PBEsol run on CdLiPtTa (F-43m) finished: enthalpy of formation = -0.3 eV per atom
PBEsol run on Cd2Hg3MgTe6 (P3m1) finished: elastic tensor component C44 = 11.36 GPa, ν_VRH = 0.353, polycrystalline longitudinal sound velocity = 2.981 km s⁻¹, transverse elastic wave velocity in the polycrystal = 1.422 km s⁻¹, elastic Debye temperature θD = 146.7 K
PET-OMat-S (machine-learned potential) run on Al6NP5 (Pmm2) finished: K0 = 88 GPa
r2SCAN+rVV10+SOC run on CuGaSeTe (I212121), +2.4% biaxial strain in the (100) plane, other dimensions held finished: strain energy Es = 11.42 meV atom⁻¹, ⟨σ∥⟩ (tension positive) = 2.983 GPa
PET-MAD-S 1.6 (machine-learned potential) run on Cd2Hg2S5Zn (R3m) finished: lowest zone-center optical phonon frequency (negative if imaginary) = 20.60 cm^-1
LDA run on In2NiY (Cmcm) finished: average DOS within approximately ±0.4 eV of the Fermi level = 0.493 states/eV per atom
mBEEF run on BaMo2O8Sr (Pm) finished: computed E_gap = 4.4 eV [experimental value: BaMo2O8Sr (alloy, I41/a): band gap 4.71 eV (nanostructure, UV-visible absorption)]
r2SCAN+rVV10+SOC run on GST124 (R3m) finished: atomic volume = 32 Å^3/atom